At the r2SCAN level, Fe7Ni3 in No. 12 shows a maximum atomic magnetic moment μ_max of 2.99 μ_B, a saturation magnetization of 2.23 T, an absolute spin polarisation at the Fermi level of 60 % and a magnetic energy difference ΔE = E_other − EFM (lowest-energy other order) of 77 meV per magnetic atom. In the lab, Fe0.7Ni0.3 (alloy, fcc, Fm-3m) shows a saturation moment per atom of 1.16 μB (powder, 5 K, 5 μm single-crystal particles, magnetization curve extrapolation). At the diffusion Monte Carlo on cohesion (with LDA's fixed nodes) level, Ba2Ca2Sb2O in I4/mmm shows a DMC cohesive energy of 4.00 eV atom⁻¹. According to diffusion Monte Carlo on cohesion (with LDA's fixed nodes, against r2SCAN), LiMgN in No. 62 has a DMC correction to the cohesive energy of -0.05 eV atom⁻¹. According to HSE06, MnV2O5 in No. 63 has a calculated lowest direct bandgap of 3.60 eV, a theoretical density of 3.73 g/cc and an E_compound − E_competing phases of -26 meV atom⁻¹. According to r2SCAN+rVV10, the (010) surface of Sb6O13 in Cm has a surface energy γ of 0.9 J/m². At the G0W0 with spin-orbit coupling level, defect chalcopyrite HgGa2Se4 shows a calculated bandgap energy of 2.0 eV. In the lab, HgGa2Se4 (I-4) shows a band gap of 1.95 eV. At the r2SCAN level, Zr4Fe4Ge7 in No. 139 shows a bulk modulus B of 135 GPa. According to derived from the RPA on the volume (on r2SCAN's orbitals), AgCdAlTe3 in No. 20 has a ρ_RPA of 5.49 g/cc.